HSE06 run on Ti3O3N2 (Cmcm) finished: calculated electronic band gap = 3.44 eV
DD-r²SCANH with spin-orbit coupling run on K2ZnZrSe3S (Cm) finished: calculated electronic band gap = 1.70 eV
HSE06 run on SiC (P42/mnm) finished: calculated electronic band gap = 2.96 eV; vs experiment: SiC (hexagonal, P63mc): band gap = 2.86 eV (single crystal)
DD-RSH-CAM with spin-orbit coupling run on zavaritskite (BiOF) (P4/nmm) finished: calculated electronic band gap = 5.15 eV; vs experiment: optical gap = 3.67 eV (from a Tauc plot for an indirect gap, at an unstated temperature, by diffuse reflectance, on a powder)
HSE06 run on CdIn2SnAs4 (I-42m) finished: calculated electronic band gap = 0.34 eV
HSE06 run on Sr7BeMn16F48 (P31m) finished: calculated electronic band gap = 4.52 eV
HSE06 run on HgZn2Te3 (Cc) finished: calculated electronic band gap = 1.44 eV
HSE06 run on In4Se3S3 (I41md) finished: calculated electronic band gap = 1.28 eV